According to MACE-MPA-0+D3(BJ) (machine-learned potential), ordered Cd0.75Zn0.25O (space group P-43m) ((110) plane strained biaxially by +1%, remaining dimensions unchanged) (remark: without LO-TO splitting) has a maximum zone-center phonon frequency (no LO-TO splitting) of 473 1/cm.

At the r2SCAN+D3(BJ)-ATM level, chalcopyrite AgAlS2 shows a volume of 21 Å^3/atom. When it is measured, the volume is 20.80 Å³/atom (diffraction).

At the r2SCAN+D3(BJ) level, ordered ZnCl1.5Br0.5 (space group Pmm2) shows a lowest optical phonon frequency at Γ (imaginary shown as negative) of 34.84 1/cm.

At the PET-OMAD-S (machine-learned potential) level, PbSiS2Se2 (space group C2) shows a polycrystalline shear modulus in the Voigt-Reuss-Hill approximation of 7.66 GPa, a Hill Young's modulus E_H of 19.00 GPa, a VRH Poisson's ratio of 0.241, a longitudinal sound velocity v_l (polycrystalline) of 2.203 km/s, a transverse elastic wave velocity in the polycrystal of 1.287 km/s and a Debye temperature from elastic constants of 141.0 K.